AlGa4InP6 in Cm, +0.5% equibiaxial strain in (100) / GGA-PBEsol / V/N 21.1 Å³ per atom
Bi2InSbSe6 in R3m / PBE+D3(BJ) / V/N 26.8 Å³ per atom
Ge2Ni3PtSi2 in Pm, +1.5% equibiaxial strain in (001) / SevenNet-l3i5 (machine-learned potential) / V/N 13.9 Å³ per atom
ordered Sn0.5Ge0.25Si0.25O2 in Imm2 / rigid-ion Morse (force field) / V/N 10.4 Å³ per atom
O3Y2 in P42/nnm / r²SCAN / V/N 15.0 Å³ per atom [experiment: O3Y2 (Ia-3): volume = 14.87 Å³/atom (diffraction)]
Al2As3Ga in P3m1 / GGA-PBEsol / V/N 22.8 Å³ per atom
ScAgBr4 in P2/m / PBE+D3(BJ) / V/N 28.2 Å³ per atom
ordered Mg0.25Cd0.25Zn0.5S in P3m1, -1.5% equibiaxial strain in (0001) / GGA-PBEsol / V/N 20.9 Å³ per atom
MgCd4Se2Te3 in I-4m2, +1.5% uniaxial strain along [110] / DFT-LDA / V/N 30.7 Å³ per atom
zinc-blende InAs in F-43m / PET-OMat-S (machine-learned potential) / V/N 29.7 Å³ per atom [experiment: volume = 27.79 Å³/atom (diffraction)]
Mg4PdZn in C2/m / GGA-PBE / V/N 18.7 Å³ per atom
ordered MoS0.5SeTe0.5 in P3m1, +0.5% equibiaxial strain in (0001) / PBE+D3(BJ) / V/N 20.2 Å³ per atom
C2HfW in R-3m, ε_[1-100] = +2%, uniaxial / MACE-MPA-0 (machine-learned potential) / V/N 11.3 Å³ per atom
Au3Co3O8 in R32 / GGA-PBE (remark: doubtful) / V/N 12.3 Å³ per atom
ordered ZrVW0.5Mo0.5 in C2/m / r²SCAN / V/N 17.4 Å³ per atom
O6Pb2SnZr in P4/mmm, pressure: 2.5 GPa / GGA-PBE / V/N 14.1 Å³ per atom
β-Ag2Te in P21/c, -3% biaxial strain in the (010) plane / GGA-PBEsol / V/N 21.3 Å³ per atom [experiment: unstrained Ag2Te (P21/c): volume = 22.58 Å³/atom (295 K, diffraction)]
ordered MoS1.5Se0.5 in Pm / PBE+D3(BJ) / V/N 17.8 Å³ per atom
N2NbTi in P4/mmm / rev-vdW-DF2 / V/N 10.3 Å³ per atom
ordered Cd0.5Mg0.25Zn0.25Se in P2221 / MACE-MPA-0 (machine-learned potential) / V/N 27.7 Å³ per atom
B2 NiAl in Pm-3m, at 2.5 GPa / DFT-LDA / V/N 11.2 Å³ per atom [experiment: NiAl (Pm-3m) at ambient pressure: volume = 11.96 Å³/atom (diffraction)]
ordered YAl0.5Ga0.5O3 in R3 / GGA-PBE / V/N 12.0 Å³ per atom
ordered AlAs0.5Sb0.5 in R3m / r²SCAN / V/N 26.1 Å³ per atom
MoSn2 in P6222, +1.6% equibiaxial strain in (0001) / SevenNet-l3i5 (machine-learned potential) (remark: doubtful: it relaxed to a cell whose proportions differ from the given one's by over 8%) / V/N 20.4 Å³ per atom